GaCdBa$_{4}$ in P4/mmm, tetragonal by r²SCAN => volume 46 Å³ per atom
Tl$_{8}$B$_{2}$Se$_{6}$BrCl in Cm, monoclinic by r²SCAN => volume 30 Å³ per atom
Ca2BrCl3 in P21 by r2SCAN+rVV10 => volume 26 Å³ per atom
NiLuSi$_{2}$P in Cmmm, orthorhombic by r²SCAN => volume 15 Å³ per atom
Be$_{7}$SiN$_{6}$ in P31m, trigonal by r²SCAN => volume 7 Å³ per atom
Zn$_{3}$K$_{2}$O$_{4}$ in C2/c, monoclinic by r²SCAN => volume 14 Å³ per atom
BeCaC in P6$_{3}$/mmc, hexagonal by r²SCAN => volume 12 Å³ per atom
PaAcBa$_{2}$O$_{6}$ in R$\bar{3}$, rhombohedral by r2SCAN+rVV10 => volume 18 Å³ per atom
Cu$_{3}$Na$_{2}$KP$_{2}$ in R$\bar{3}$m, rhombohedral by r2SCAN+rVV10 => volume 19 Å³ per atom
Bi$_{2}$TeS$_{2}$ in P3m1, trigonal by r²SCAN => volume 30 Å³ per atom
Bi$_{2}$K$_{4}$Rb in R$\bar{3}$m, rhombohedral by r2SCAN+rVV10 => volume 44 Å³ per atom
TlPdRbH$_{2}$ in P$\bar{6}$m2, hexagonal by r2SCAN+rVV10 => volume 22 Å³ per atom
Ga3Al4Si3As6 in R3m by r²SCAN => volume 22 Å³ per atom
TlAcSnCl6 in P3 by r2SCAN+rVV10 => volume 27 Å³ per atom
Ho9Ti6TaO28 in Cm by r²SCAN => volume 12 Å³ per atom
W$_{2}$ZnO$_{5}$Cl$_{4}$ in I$\bar{4}$m2, tetragonal by r2SCAN+D4 => volume 19 Å³ per atom
K2TiGeSe4 in I-42m by r²SCAN => volume 29 Å³ per atom
AuNaF$_{2}$ in R$\bar{3}$m, rhombohedral by r²SCAN => volume 15 Å³ per atom
LiBO2 in Pmc21 by HSE06 => volume 7 Å³ per atom; vs measured: LiBO2 (P21/c): volume 9.26 Å³/atom (diffraction)
HfO(ClO2)2 in I212121 by r²SCAN => volume 16 Å³ per atom
Pb$_{3}$Ga$_{4}$O$_{14}$P$_{2}$ in P321, trigonal by r²SCAN => volume 13 Å³ per atom
SrSnP2Se6 in P21 by r2SCAN+rVV10 => volume 26 Å³ per atom
Ag$_{4}$TlTe$_{3}$ in P4/mmm, tetragonal by PBEsol => volume 25 Å³ per atom
elpasolite Cs2LiLaBr6 in Fm-3m by r²SCAN => volume 36 Å³ per atom